Computed values

cubic AcGaO3 in Pm-3m / HSE06 / computed E_g^dir 5.04 eV
cubic SrTiO3 in Pm-3m / HSE06 / computed E_g^dir 3.73 eV / computed energy gap including spin-orbit interaction 3.34 eV / theoretical density 5.16 g/cm3 / energy above the lowest-energy combination of other phases -35 meV per atom [measured: smallest direct gap = 3.85 eV (spectroscopic ellipsometry at room temperature), band gap = 3.25 eV (perovskite, ellipsometry), density = 5.123 g/cm³ (298 K)]
triclinic VSiO(PO4)2 in P-1 / r²SCAN / computed E_g^dir 2.32 eV
Pa2O3(OH)4·5H2O in C2 / HSE06 / computed E_g^dir 5.28 eV
monoclinic TeSe2 in C2 / HSE06 / computed E_g^dir 1.25 eV / computed energy gap including spin-orbit interaction 1.09 eV
monoclinic LiY2SbO6 in P21/c / HSE06 / computed E_g^dir 6.23 eV
tetragonal ordered Cd0.5Zn0.5P2 in P41 / HSE06 / computed E_g^dir 2.27 eV / computed energy gap including spin-orbit interaction 2.13 eV
triclinic CsCd4Al5Te12 in P1 / HSE06+D3 / computed E_g^dir 2.74 eV / computed energy gap including spin-orbit interaction 2.50 eV / theoretical density 5.31 g/cm3 / energy above the lowest-energy combination of other phases -8 meV per atom
orthorhombic GaVO4 in C2221 / r²SCAN+U / computed E_g^dir 3.83 eV
cubic Lu3Au3Sb4 in I-43d / HSE06 / computed E_g^dir 1.18 eV
orthorhombic ordered In0.5Al0.5P in Pna21 / HSE06 / computed E_g^dir 2.53 eV / computed energy gap including spin-orbit interaction 2.49 eV [measured: In0.5Al0.5P (alloy, F-43m): smallest direct gap = 2.61 eV (film, 6e+17 carriers per cm³, p-type cladding layer in laser structure, photoreflectance); In0.5Al0.5P (zincblende random alloy, F-43m): smallest direct gap = 2.6 eV (film, low-temperature optical absorption)]
orthorhombic LaYTiO5 in Pnma / HSE06 / computed E_g^dir 5.34 eV / computed energy gap including spin-orbit interaction 5.24 eV / theoretical density 5.15 g/cm3 / energy above the lowest-energy combination of other phases 10 meV per atom
rhombohedral RbNi2GeO3(AsO4) in R-3 / r²SCAN+U+rVV10 / computed E_g^dir 3.45 eV
Ba2Sc2(B2O5)(BO3)2 in C2/c / HSE06 / computed E_g^dir 5.32 eV
In3AlP4 in P-43m / r²SCAN / computed E_g^dir 1.69 eV [measured: In3AlP4 (alloy, P63mc): band gap = 2.05 eV (nanostructure, 300 K, cathodoluminescence)]
monoclinic Hf3SnO8 in P2/c / HSE06 / computed E_g^dir 5.86 eV / computed energy gap including spin-orbit interaction 5.83 eV
Sb3AsS4Br4 in P1 / HSE06 / computed E_g^dir 2.56 eV / computed energy gap including spin-orbit interaction 2.33 eV
RbSiF5 in P21/c / HSE06 / computed E_g^dir 10.10 eV
triclinic BaMg3Ga2Ge2O10Cl2 in P-1 / HSE06 / computed E_g^dir 5.64 eV / theoretical density 4.31 g/cm3 / energy above the lowest-energy combination of other phases 29 meV per atom
rhombohedral HfSnN2 in R3m / HSE06 / computed E_g^dir 2.36 eV / computed energy gap including spin-orbit interaction 1.57 eV / theoretical density 8.32 g/cm3 / energy above the lowest-energy combination of other phases 372 meV per atom
tetragonal Ba2Zn2As2O in P-4m2 / HSE06 / computed E_g^dir 0.83 eV
triclinic Zn5OS4 in P1 / HSE06 / computed E_g^dir 2.76 eV
KLaSiO4 in P21/c / HSE06 / computed E_g^dir 6.46 eV
monoclinic Cs7AsTe2 in P2/m / HSE06 / computed E_g^dir 0.90 eV / computed energy gap including spin-orbit interaction 0.88 eV
cubic Ag2S in I4132 / HSE06 / computed E_g^dir 0.82 eV [measured: Ag2S (P21/c): band gap = 1.14 eV]
rhombohedral CdIn4As4Se in R3m / HSE06 / computed E_g^dir 0.44 eV
cubic InGaW3O12 in P213 / GGA-PBEsol / computed E_g^dir 4.31 eV
rhombohedral SrLaAlGeO6 in R3 / HSE06 / computed E_g^dir 5.24 eV / computed energy gap including spin-orbit interaction 5.23 eV
orthorhombic CaNi2O4 in Fddd / HSE06 / computed E_g^dir 2.71 eV / theoretical density 4.86 g/cm3 / energy above the lowest-energy combination of other phases 94 meV per atom
orthorhombic ordered Ba2Hf0.5Ti0.5Se2S2 in Cmmm / HSE06 / computed E_g^dir 0.89 eV / computed energy gap including spin-orbit interaction 0.79 eV
Sr2MgTeO6 in I4/m / HSE06 / computed E_g^dir 4.58 eV / computed energy gap including spin-orbit interaction 4.58 eV
tetragonal ordered Mg0.5Cd0.5Se in P-4m2 / HSE06 / computed E_g^dir 2.50 eV